Be2SiO4 (R-3): calculated and measured properties

Static dielectric constant
- calculated, DFT (PBE): 6.27
- calculated, DFT (r2SCAN): 5.93
- calculated, PBE+D3: 6.17
- calculated, revPBE: 6.36
- calculated, DFT-LDA: 6.04
- calculated, revPBE+D3: 6.14
- calculated, RPBE: 6.39
- calculated, hybrid DFT (HSE06): 5.89
- calculated, B3LYP: 5.97
- calculated, BLYP: 6.3
- calculated, DFT (PBEsol): 6.19
- calculated, PBE0: 5.9
- calculated, HSEsol: 5.84
- calculated, HSE06+D3: 5.81
- lab: 6.21 (phenacite, single crystal, at 1 MHz, average over directions, two-terminal with edge corrections)
- lab: 6.22

Band gap
- calculated, r²SCAN+D3: 6.75 eV
- calculated, rVV10: 5.53 eV
- calculated, PBE0: 8.67 eV
- calculated, MS2: 6.42 eV
- calculated, DFT (PBE): 5.82 eV
- calculated, hybrid DFT (HSE06): 7.89 eV
- calculated, vdW-DF3-opt2: 5.78 eV
- calculated, DFT (r2SCAN): 6.70 eV
- calculated, revPBE+D3: 6.11 eV
- calculated, BEEF-vdW: 6.00 eV
- calculated, revTPSS: 6.01 eV
- calculated, HSE06+D3: 8.02 eV
- calculated, DFT (PBEsol): 5.83 eV
- calculated, optB88-vdW: 5.89 eV
- lab: 8.5 eV (single crystal, 300 K, estimate from VUV reflection and luminescence excitation spectra)

C44
- calculated, DFT (PBE): 85 GPa
- calculated, BLYP: 88.6 GPa
- calculated, hybrid DFT (HSE06): 92.1 GPa
- calculated, rVV10: 84.4 GPa
- calculated, SCAN: 93.1 GPa
- calculated, DFT (r2SCAN): 91.6 GPa
- calculated, MS2: 89.2 GPa
- calculated, RPBE: 84.3 GPa
- calculated, r²SCANh: 93.4 GPa
- calculated, DFT (PBEsol): 83 GPa
- calculated, optB86b-vdW: 83.7 GPa
- calculated, DFT-LDA: 85.9 GPa
- calculated, AM05: 83 GPa
- calculated, revPBE+D3: 85.1 GPa
- lab: 91.4 GPa (phenacite, single crystal, 298 K)

Grüneisen parameter at 300 K
- calculated, first-order quasi-harmonic phonons in HSE06 (with r²SCAN's k-mesh correction): 0.65
- calculated, r²SCAN, quasi-harmonic to first order: 0.67
- lab: 1.02 (phenacite, high-temperature limit, thermal expansion)

Transverse speed of sound
- calculated, DFT (r2SCAN): 5.92 km/s
- calculated, r²SCAN, from the elastic constants: 5.92 km/s
- lab: 5.74 km/s (isotropic average of measured elastic constants)

Shear modulus
- calculated, r²SCAN+D4: 105 GPa
- calculated, HSE06+D3: 105 GPa
- calculated, r²SCAN0: 109 GPa
- calculated, PBE0: 104 GPa
- calculated, vdW-DF2: 98.6 GPa
- calculated, AM05: 94.9 GPa
- calculated, rev-vdW-DF2: 95.6 GPa
- calculated, optB88-vdW: 97.1 GPa
- calculated, hybrid DFT (HSE06): 104 GPa
- calculated, DFT (PBE): 96 GPa
- calculated, DFT (r2SCAN): 104 GPa
- calculated, vdW-DF3-opt2: 95.9 GPa
- calculated, DFT (PBEsol): 95.2 GPa
- calculated, DFT-LDA: 99.2 GPa
- lab: 98.9 GPa (isotropic average of measured elastic constants)